First-principles data

- Ga₈Se₇S (space group P3m1): LDA orientationally averaged effective hole mass (harmonic average) 0.206 m0
- BiSbS₂ (space group P3m1): PET-OMat-S+D3(BJ) (machine-learned potential) volume per atom 26.0 A^3/atom
- Pb2ZrSnO6 (space group R3m): LDA orientationally averaged effective hole mass (harmonic average) 0.819 m0, energy relative to the P4/mmm phase -49.58 meV per atom
- orthorhombic NbBiO₄: HSE06@PBE calculated Eg^dir 4.578 eV [experimental value: NbBiO4 (P-1): band gap 3.36 eV (powder, diffuse reflectance)]
- MgAgAs-type SnAuSc: RPBE (remark: doubtful: the gap is so narrow that the bands may be crossed or inverted) calculated Eg^dir 1.230 eV
- V4Co4N (space group Imm2), -3% uniaxial strain along [010]: GGA-PBEsol calculated bandgap 0.00 eV
- SnGe₂SeTe₂ (space group Imm2), +3.6% isotropic strain within the (001) plane: GGA-PBE half-trace of the in-plane stress tensor (compression negative) 2.888 GPa
- MgGeSi (space group R3m): PET-OMAD-S (machine-learned potential) (remark: without LO-TO splitting) maximum zone-center phonon frequency (no LO-TO splitting) 338 1/cm
- Nb2ReS6, sheet: BLYP near-Fermi-level density of states (DOS, window half-width ≈ 0.2 eV) 0.361 states/eV per atom
- SnZrSi₂O₈ (space group Pm): MACE-MPA-0 (machine-learned potential) volume per atom 10.4 A^3/atom
- Ni₂Co₂SiGe₃ (space group Pm): GGA-PBEsol volume per atom 12.6 A^3/atom
- TaW₂ (space group P3̄m1): GGA-PBE volume per atom 16.7 A^3/atom
- ScBiO₃ (space group R3m), keeping the BiRuO₃ lattice: GGA-PBEsol calculated bandgap 2.33 eV
- Sr2ZrTiO6 (space group P4/mmm): GGA-PBE bulk modulus K 158 GPa
- Al3P2As (space group P3m1), +0.75% biaxial strain in the (10-10) plane: GGA-PBEsol lowest optical-branch frequency at the BZ center (negative for an imaginary mode) 75.09 1/cm
- Ga₂MoSc (space group Pmm2): GGA-PBEsol volume per atom 16.7 A^3/atom
- VHfSi (space group F4̄3m): PET-OMat-S (machine-learned potential) (remark: without LO-TO splitting) maximum zone-center phonon frequency (no LO-TO splitting) 253 1/cm
- anti-PbCl2-type Cs₂Se, relaxed from P21/c: GGA-PBEsol ΔHf -1.09 eV atom⁻¹
- Bi2Te2Se, sheet, +2.4% biaxial strain in its plane: GGA-PBE valence band maximum below the vacuum level 5.60 eV
- InScN₂ (space group P4/mmm), +0.5% strain applied along the [001] axis: r²SCAN calculated bandgap 0.96 eV
- La2Ag4TlCd (space group P4/mmm): PET-MAD-S 1.6 (machine-learned potential) volume per atom 23.5 A^3/atom
- Mn₂CuAgAs₂ (space group Pm), -0.75% strain applied along the [100] axis: GGA-PBE volume per atom 16.0 A^3/atom
- MnCaO₂ (space group C2/m), -2.4% isotropic strain within the (001) plane: r²SCAN magnetic moment per atom 0.00 μB/atom
- Na3SbO4 (space group P-43n): r²SCAN+rVV10 orientationally averaged effective hole mass (harmonic average) 3.083 m0
- CdHg2Te3 (space group Imm2), -2.4% biaxial strain in the (001) plane: GGA-PBEsol lattice parameter a 4.500 Å, lattice parameter b 13.48 Å, c 6.712 Å, volumetric mass density 7.312 g/cm3, ⟨dNN⟩ 2.802 Å, shortest Cd–neighbor distance in the first coordination shell 2.799 Å
- InScY₂N₄ (space group R3m), -3% isotropic strain within the (0001) plane: GGA-PBE strain along the (0001) plane normal 1.566 %
- Li2TaSbO6 (space group P4/m): PET-OMat-S (machine-learned potential) Voigt–Reuss–Hill shear modulus 97.99 GPa, Hill Young's modulus EH 241.7 GPa, elastic modulus C11 244.0 GPa, elastic modulus C12 120.9 GPa, elastic modulus C13 50.81 GPa, elastic modulus C33 443.5 GPa
- Zr₄SSeTe₆, isolated sheet: LDA electron work function 5.15 eV
- VTiO₄ (space group Cmmm), +1.5% strain applied along the [001] axis: GGA-PBE volume per atom 10.4 A^3/atom
- AlGaB₂N₄ (space group P3m1): revPBE+D3(BJ) calculated bandgap 0.00 eV
- Al₂TeSe (space group P3m1): MACE-MPA-0+D3(BJ) (machine-learned potential) bulk modulus K 27 GPa
- H₂TiWO₆ (space group R3): PET-OMAD-S (machine-learned potential) lowest optical-branch frequency at the BZ center (negative for an imaginary mode) -1410 1/cm